BeCoAs (Pnma) by DFT-r2SCAN → volume 11.4 Å³/atom
stibiotantalite (TaSbO₄) by DFT-r2SCAN → volume 13.6 Å³/atom; vs observed: TaSbO4 (Pnna): volume 13.37 Å³/atom (diffraction)
Zn₅La (P6/mmm) by DFT-PBE → volume 18.4 Å³/atom; vs observed: volume 18.36 Å³/atom (296 K, diffraction)
potassium tetrabromoindate (Pnna) by r2SCAN+rVV10 → volume 34.5 Å³/atom; vs observed: volume 35.49 Å³/atom (diffraction)
sodium orthovanadate (Pmn2₁) by DFT-r2SCAN → volume 14.7 Å³/atom
AlWLi₂ (P4/nmm) by DFT-r2SCAN → volume 17.3 Å³/atom
VTlCl₃ (P6₃/mmc) by r2SCANh → volume 25.3 Å³/atom
AlSi2P5 (P21) by DFT-r2SCAN → volume 16.9 Å³/atom
SbCl₅·H₂O (P1) by r2SCAN+D4 → volume 22.6 Å³/atom
PtCaSi (P2₁3) by DFT-r2SCAN → volume 21.3 Å³/atom
stannite-type CZTS by DFT-r2SCAN → volume 19.8 Å³/atom; vs observed: Cu2ZnSnS4 (I-4): volume 20.02 Å³/atom (293 K, diffraction)
Cr₃ScS₆ (R3̄) by r2SCAN+rVV10 → volume 18.1 Å³/atom